Calculated properties

According to PET-OMAD-S (machine-learned potential), intermetallic Mg2La3Ag (P4/mmm) (remark: without LO-TO splitting) has an ω_max(Γ) of 190 cm-1. At the PET-OMAD-S (machine-learned potential) level, Cs2AgBiCl6 (cesium silver bismuth chloride) (I4/m) (remark: without LO-TO splitting) shows an ω_max(Γ) of 272 cm-1. Experimentally, Cs2AgBiCl6 (Fm-3m) has a highest zone-centre phonon of 282 cm⁻¹ (powder, Raman).